First-principles data

DD-RSH-CAM with spin-orbit coupling run on Tl2BeCl4 (space group Pnma) finished: calculated band gap = 5.86 eV
HSE06 run on PbVO3Cl (space group Pca21) finished: calculated band gap = 2.73 eV; vs measured: PbVO3Cl (Pnma): band gap 2.25 eV (powder, diffuse reflectance)
HSE06 run on aluminum arsenate (AlAsO4) (space group Cmmm) finished: calculated band gap = 3.62 eV
HSE06 run on Cs2NaAlCl6 (space group Fm-3m) finished: calculated band gap = 5.59 eV
HSE06 run on Rb2CdSiO4 (space group I-4) finished: calculated band gap = 4.38 eV
PBE run on α-NbPd3 finished: calculated band gap = 0.00 eV
r²SCAN+rVV10 run on KBa3IO7 (space group R3m), no spin finished: calculated band gap = 2.80 eV
r²SCAN+rVV10 run on CsTl2I3 (space group Immm) finished: calculated band gap = 2.31 eV
DD-r²SCANH with spin-orbit coupling run on bixbyite indium oxide finished: calculated band gap = 3.50 eV; vs measured: band gap 2.8 eV (indirect)
r²SCAN run on YRhCu4 (space group F-43m) finished: calculated band gap = 0.00 eV
r²SCAN+rVV10 run on TlYSe2 (space group R-3m) finished: calculated band gap = 1.48 eV
HSE06 run on Pb2CdF6 (space group Immm) finished: calculated band gap = 5.19 eV
DD-r²SCANH with spin-orbit coupling run on LiSr4B3N6 (space group Im-3m) finished: calculated band gap = 4.22 eV
HSE06 run on PbSi2O6 (space group P-31m) finished: calculated band gap = 2.74 eV
HSE06+D3 run on ZrNF (space group P21/c) finished: calculated band gap = 3.32 eV
HSE06 run on cubic thallium iodide finished: calculated band gap = 2.21 eV; vs measured: TlI (Cmcm): band gap 2.8 eV
HSE06 run on magnesium selenite (MgSeO3) (space group Pnma) finished: calculated band gap = 5.61 eV
TASK run on sodium hexachlorotitanate (Na2TiCl6) (space group P-31m) finished: calculated band gap = 2.83 eV
r²SCAN run on KNdTi2O6 (space group P2/m) (remark: 4f levels left out) finished: calculated band gap = 2.78 eV
HSE06 run on CaSn2N2 (space group P-3m1) finished: calculated band gap = 1.90 eV
HSE06 run on lanthanum cerate (La2Ce2O7) (space group Fd-3m) finished: calculated band gap = 4.01 eV
optB86b-vdW run on CsSb4O6Cl (space group P6/mmm) finished: calculated band gap = 2.90 eV
r²SCAN run on NaErSe2 (space group R-3m) (remark: 4f levels left out) finished: calculated band gap = 2.30 eV
DD-r²SCANH with spin-orbit coupling run on reidite (zirconium silicate) finished: calculated band gap = 7.01 eV; vs measured: ZrSiO4 (I41/amd): band gap 7.1 eV (estimate from synchrotron-excited luminescence spectra)